In the lab, SnO2 (P42/mnm) shows a formation enthalpy of -580 kJ/mol, or -2 eV/atom (rutile). We ran PBEsol on tetragonal rutile SnO2 and found that its enthalpy of formation is -1.78 eV atom⁻¹.
When a sheet of Pb3CaI8 in P-3m1 (1L nanosheet) is calculated with PBE+D3(BJ), the ionisation energy is 6.35 eV.
In the lab, SnO (P4/nmm) shows an ionisation energy of 4.65 eV (film, p-type, measured in air, photoelectron spectroscopy in air). When a sheet of α-SnO in P4/nmm (5 layers) is calculated with optB88-vdW, the ionisation energy is 4.24 eV.
When orthorhombic CdP2 (010) (5.5-Å-thick slab) is calculated with r2SCAN, the average distance from each atom to its closest neighbor is 2.321 Å, the film thickness measured between the outermost atomic centers is 3.916 Å and the minimum atomic pair distance r_min is 2.196 Å.
When a (0001) film of Ga2O3 (roughly 9 Å in thickness, outermost Ga sites occupied by Sc) is calculated with PBEsol, the EA is 1.31 eV.
When Bi2AuAgK4 in C2/m is calculated with HSE06@PBE, the calculated band gap E_g is 1.32 eV.
Experiment gives SiO2 (P42/mnm) a volume of 7.75 Å³/atom (diffraction). When stishovite (SiO2) in P4_2/mnm is calculated with SevenNet-0 (machine-learned potential), the V/N is 8.0 Å³/atom.
We ran LDA on a neutral Bi interstitial in Ag3In2BiO6 in C2/m (36-atom cell, from the pure elements) (remark: doubtful: it includes the strain energy of another functional's geometry) and found that its formation energy E_f is 1.63 eV.
We ran PBEsol on orthorhombic CuSe2 (010) (15.3-Å-thick slab) and found that its average distance from each atom to its closest neighbor is 2.408 Å, its film thickness measured between the outermost atomic centers is 13.71 Å and its minimum atomic pair distance r_min is 2.345 Å.
When neutral interstitial gallium (Ga_i) in Al2GaAs3 in I-4m2 (calculated in a cell of 30 atoms) is calculated with RPBE, the calculated widest DOS gap near the Fermi level E_F is 1.285 eV and the calculated E_LUMO − E_HOMO is 0.000 eV.
When the (10-10) surface of 2H-SiC in P63mc (8.0 Å film, hydrogen-capped) is calculated with PBEsol+D3(BJ), the EA is 2.11 eV.
We ran MACE-MPA-0 (machine-learned potential) on GaB5Sb5As in Cm and found that its K_0 is 99 GPa.